Calculated properties

compound & symmetry & case & method & remark & result & experimental value \\
\hline
orthorhombic ordered Cd0.25Zn0.25Hg0.5S0.25Te0.75 & Amm2 & (001) in-plane biaxial strain of -0.8% & r2SCAN meta-GGA & - & total energy per atom referenced to zero strain 0.590 meV/atom; ⟨σ∥⟩ (tension positive) -0.381 GPa & - \\
K2CaCdSb2 & P-4m2 & - & r2SCAN meta-GGA & doubtful & direction-averaged hole mass mh (harmonic mean) 0.398 m_0 & - \\
tetragonal As1 B2 N1 & P-4m2 & - & GFN1-xTB (tight binding) & without LO-TO splitting & highest Γ-point phonon frequency 851 cm^-1 & - \\
β-KrF2 & - & 1.5 GPa & DD-PBE0 & - & calculated bandgap 6.81 eV & - \\
AgBC4N4 & P-43m & - & HSE06+BSE & - & binding energy of the first direct exciton 1.888 eV; first bright exciton energy EX 4.371 eV; refractive index at 589 nm including excitonic effects 1.658 & - \\
monoclinic ordered AgBr0.5I0.75Cl0.75 & Cm & - & v2-sregTM & - & calculated bandgap 0.00 eV & - \\
monoclinic K1 S7 Se1 & Cm & - & vdW-DF2 & - & formation energy -0.38 eV atom⁻¹ & - \\
hexagonal Bi1 Br1 Se1 & P63mc & (0001) in-plane biaxial strain of +0.75% & rVV10 & - & volume 32.5 A^3/atom & - \\
HfZrSe3Te & P3m1 & -2.25% uniaxial strain along [1-100] & r2SCAN+D3(BJ) & - & near-Fermi-level density of states (DOS, window half-width ≈ 0.2 eV) 0.155 states/eV per atom; total energy per atom referenced to zero strain 4.431 meV/atom; uniaxial stress (+ tensile, − compressive) -2.228 GPa & - \\
monoclinic Cr1 Cu1 O6 Sc2 & C2/m & - & SOGGA & - & near-Fermi-level density of states (DOS, window half-width ≈ 0.4 eV) 0.402 states/eV per atom; spin polarisation near the Fermi level 66.38 %; maximum local spin moment 1.729 Bohr magnetons & - \\
monoclinic Al1 Ca2 Tl3 & Cm & - & DFT (PBEsol) & without LO-TO splitting & highest Γ-point phonon frequency 239 cm^-1 & - \\
trigonal F2 O6 P2 Zr1 & P-3m1 & (0001) in-plane biaxial strain of +2% & SevenNet-0+D3(BJ) (machine-learned potential) & without LO-TO splitting & highest Γ-point phonon frequency 1065 cm^-1 & - \\
triclinic Hf2 Nb1 S12 V5 & P1 & - & MACE-MPA-0 (machine-learned potential) & - & formation energy -0.92 eV atom⁻¹ & - \\
trigonal Ag2 F6 Sn1 & P-31m & - & DFT (PBEsol) & doubtful: the cell is unstable against strain in DFT & C11 59.69 GPa; C12 50.57 GPa; C13 61.83 GPa; C33 85.60 GPa; C44 1.41 GPa & - \\
orthorhombic Cu1 Mo5 & Cmmm & - & PET-OMat-S (machine-learned potential) & - & lowest q = 0 optical phonon frequency ν_opt (minus sign if imaginary) 96.26 cm^-1 & - \\
cubic Al1 Ta1 & P213 & - & r2SCAN+SOC & - & near-Fermi-level density of states (DOS, window half-width ≈ 0.2 eV) 0.727 states/eV per atom & - \\
trigonal Hf2 Te6 Ti1 & P-3m1 & (0001) in-plane biaxial strain of +1% & optB88-vdW & - & near-Fermi-level density of states (DOS, window half-width ≈ 0.2 eV) 0.388 states/eV per atom & - \\
orthorhombic Nb2 Ta1 & Cmmm & - & r2SCAN meta-GGA & - & EPC constant λ 1.312; electronic MFP λe (T = 300 K) 2.404 nm & - \\
trigonal S3 Sn2 Ta1 Te3 & P3m1 & - & rVV10 & - & lowest q = 0 optical phonon frequency ν_opt (minus sign if imaginary) 14.95 cm^-1 & - \\
trigonal Al1 Br1 Hg1 S1 & P3m1 & - & r2SCAN+D3(BJ) & - & volume 27.0 A^3/atom & - \\
RuPdO4 & Cmmm & - & r2SCAN+rVV10 & - & volume 10.5 A^3/atom & - \\
WFe2 & Fd-3m & - & r2SCAN+rVV10 & - & magnetic moment 1.64 μB/atom & - \\
tetragonal At2 Cl2 Cs2 Pb1 & I4/mmm & +2% [110] uniaxial strain & r2SCAN meta-GGA & - & lowest q = 0 optical phonon frequency ν_opt (minus sign if imaginary) 21.04 cm^-1; mean clamped-ion dielectric constant 3.644; polarization-averaged long-wavelength refractive index 1.909 & - \\
orthorhombic Ni2 Ta1 Zr3 & Fmm2 & - & EAM (force field) & - & bulk modulus B0 142 GPa & - \\
tetragonal O4 Se1 Sr1 & I41/a & - & vdW-DF-cx & - & volume 14.1 A^3/atom & O4 Se1 Sr1 (P21/c): volume = 14.52 Å³/atom (diffraction) \\
tetragonal Ba3 Bi2 O5 Se1 & P4/mmm & - & LAK & - & electron effective mass 0.25 m_0 & - \\
cubic Mn3 Ru1 & Pm-3m & - & r2SCAN meta-GGA & doubtful: a missing or small moment may come from starting with too little spin, or none & near-Fermi-level density of states (DOS, window half-width ≈ 0.2 eV) 1.452 states/eV per atom & - \\
Si3Ge2Sn & I-4m2 & -1.2% uniaxial strain along [001] & r2SCAN+rVV10 & - & calculated min. direct gap 0.312 eV & - \\
RuB & Immm & - & DFT (PBEsol) & - & volume 10.1 A^3/atom & - \\
trigonal Re1 S3 Te1 V1 & P3m1 & using the MoReS3Te cell parameters & rVV10 & - & magnetic moment 0.11 μB/atom & - \\
cubic Hf1 W1 & Fd-3m & - & HSE06 hybrid DFT & - & volume 18.2 A^3/atom & - \\
cubic ordered Ge0.875Si0.125 & P-43m & - & GFN1-xTB (tight binding) & - & volume 24.0 A^3/atom & - \\